formula & symmetry & system & method & remark & result & lab value \\
\hline
Hf4AlGeC2 & P-6m2 & on the lattice of Ti4AlGeC2 & WC & - & calculated band gap E_g 0.00 eV & - \\
ordered W0.25Mo0.75N & P-6m2 & - & PET-OMAD-S (machine-learned potential) & - & lowest optical-branch frequency at the BZ center (negative for an imaginary mode) 113.5 cm⁻¹ & - \\
WCrN & P4/nmm & -1% uniaxial strain along [110] & rSCAN & - & calculated band gap E_g 0.00 eV & - \\
GeSiN2O & P21 & +1.5% biaxial strain in the (100) plane & GGA-PBE & - & energy relative to the unstrained structure 3.804 meV atom⁻¹; mean in-plane normal stress in the tension-positive convention 3.305 GPa & - \\
Li7Mg & P-6m2 & +1.6% biaxial strain in the (0001) plane & DFT-LDA & doubtful: the k-mesh, or the interpolation on it, may be too coarse & energy relative to the unstrained structure 0.972 meV atom⁻¹; mean in-plane normal stress in the tension-positive convention 0.597 GPa & - \\
LuYAl2O6 & Pmma & Pmma order with 67% unlike pairs & HSE06 hybrid DFT & - & calculated band gap E_g 6.19 eV & - \\
ordered Ga0.5Al0.5N & R3m & R3m order with 50% unlike pairs & r2SCAN meta-GGA & doubtful: it includes the strain energy of another functional's geometry & ΔE vs. Pm order 0.761 meV atom⁻¹ & - \\
lithium bismuthate & R-3 & - & GGA-PBE & - & calculated lowest direct bandgap 1.299 eV & LiBiO3 (Pccn): optical gap = 1.7 eV (diffuse reflectance) \\
BiSbSe3 & - & atomically thin sheet & GGA-PBEsol & - & ionisation energy 5.68 eV & - \\
ordered Ga0.5Al0.5P & R3m & +2% biaxial strain in the (11-20) plane & GFN1-xTB (tight binding) & - & energy relative to the unstrained structure 7.617 meV atom⁻¹; mean in-plane normal stress in the tension-positive convention 2.723 GPa & - \\
LaMn2Si2 & I4/mmm & - & GGA-PBE & - & total magnetic moment per atom 0.72 μ_B/atom & saturation moment per atom = 0.616 μB (ThCr2Si2 type, powder, 4.2 K, at 20 kOe, Faraday method) \\
Nb5MoC3O3 & P3m1 & on the lattice of Nb5MoC3N3 & LAK & - & DOS within ~0.4 eV of E_F 0.412 states/eV per atom & - \\
hcp elemental magnesium & - & +2.25% uniaxial strain along [11-20], other dimensions held & GGA-PBE & - & DOS within ~0.2 eV of E_F 0.434 states/eV per atom & - \\
wurtzite indium mononitride & - & +3% biaxial strain in the (0001) plane, other dimensions held & GGA-PBEsol & - & ⟨d_NN⟩ 2.194 Å; minimum first-shell distance around In 2.194 Å; maximum first-shell In–neighbour separation r_max 2.200 Å & - \\
ZrTi2CoSi4 & Pmm2 & - & PET-OMat-S (machine-learned potential) & - & average volume per atom 15.1 Å³/atom & - \\
ZnSiSb2 & P4/mmm & on the lattice of ZnSiBi2 & r2SCAN meta-GGA & - & DOS within ~0.2 eV of E_F 0.479 states/eV per atom & - \\
ZrSn3S8 & R-3m & - & GGA-PBEsol & - & electron effective mass m* 0.43 m0 & - \\
ZrWTi2C4 & R-3m & -3% biaxial strain in the (0001) plane & GGA-PBEsol & - & DOS within ~0.2 eV of E_F 0.255 states/eV per atom; energy relative to the unstrained structure 36.16 meV atom⁻¹; mean in-plane normal stress in the tension-positive convention -18.65 GPa & - \\
ordered Mg0.125Cd0.875O & P3m1 & - & r2SCAN meta-GGA & - & average volume per atom 15.8 Å³/atom & - \\
CoCu & Pmm2 & +1.5% biaxial strain in the (001) plane, other dimensions held & GGA-PBEsol & - & ⟨d_NN⟩ 2.453 Å; minimum first-shell distance around Cu 2.431 Å; maximum first-shell Cu–neighbour separation r_max 2.562 Å & - \\
TaIrS4 & Pmn21 & +1.6% biaxial strain in the (001) plane & PBE+D3(BJ) & - & lattice parameter along the a axis 3.516 Å; lattice parameter b 11.41 Å; unit-cell edge length c 11.35 Å; ρ 7.311 g/cc; ⟨d_NN⟩ 2.395 Å; minimum first-shell distance around S 2.342 Å & - \\
In2Ga3Al3N8 & Pm & Pm order with 53% unlike pairs & r2SCAN meta-GGA & - & average volume per atom 12.0 Å³/atom & - \\
willemite-II trisilicon tetranitride & I-43d & -4.5% biaxial strain in the (110) plane & GLLB-SC & doubtful & electron effective mass m* 0.62 m0 & Si3N4 (amorphous): electron mass = 0.5 m_e (film, approximate value) \\
europium monotelluride & Fm-3m & - & PET-OMat-S (machine-learned potential) & - & longitudinal sound velocity v_l (polycrystalline) 3.135 km s⁻¹; shear sound speed (polycrystalline) 1.841 km s⁻¹; Debye temperature from elastic constants 185.4 K & Debye temperature = 189 K (single crystal, from elastic constants, from ultrasonic elastic constants at 77.6 K) \\